{"compound": "MgScAlO4", "space_group": "R3m, No. 160", "method": "DFT (r2SCAN)", "no": 1.882, "refractive index nc (E ∥ c)": 1.778, "experiment": "MgScAlO4 (R-3m): refractive index = 1.8148 (at 1690 nm, in the basal plane, Mueller-matrix ellipsometry), refractive index = 1.7489 (at 1690 nm, along c, Mueller-matrix ellipsometry)"}
{"compound": "ScAlCO", "space_group": "P63mc, No. 186", "method": "DFT (r2SCAN)", "no": 2.777, "refractive index nc (E ∥ c)": 2.377}
{"compound": "wurtzite cadmium sulphide", "space_group": "P63mc, No. 186", "method": "r²SCAN and r²SCAN+rVV10", "no": 2.317, "refractive index nc (E ∥ c)": 2.333, "experiment": "refractive index = 2.506 (hexagonal, at 589 nm, in the basal plane, 298 K), refractive index = 2.34 (single crystal, at 1150 nm, along c)"}
{"compound": "ordered RuSb0.5As1.5", "space_group": "Pm, No. 6", "method": "DFT (r2SCAN)", "n (E ∥ b)": 4.164, "index of refraction (polarization at polar angle 85° from z, azimuth 0° from x)": 4.531, "index of refraction (polarization at polar angle 5° from z, azimuth 180° from x)": 4.979}
{"compound": "Ba5P2OS", "space_group": "Cmc21, No. 36", "method": "r²SCAN and r²SCAN+rVV10", "na": 2.622, "n (E ∥ b)": 2.542, "refractive index nc (E ∥ c)": 2.567}
{"compound": "Mo3Se2S4", "space_group": "P3m1, No. 156", "method": "r²SCAN and r²SCAN+rVV10", "no": 3.847, "refractive index nc (E ∥ c)": 2.312}
{"compound": "MoTeS", "space_group": "R3m, No. 160", "method": "r²SCAN and r²SCAN+rVV10", "no": 4.270, "refractive index nc (E ∥ c)": 2.777}
{"compound": "Sr2MgBi2", "space_group": "Cmc21, No. 36", "method": "r²SCAN and r²SCAN+rVV10", "na": 3.181, "n (E ∥ b)": 3.136, "refractive index nc (E ∥ c)": 3.141}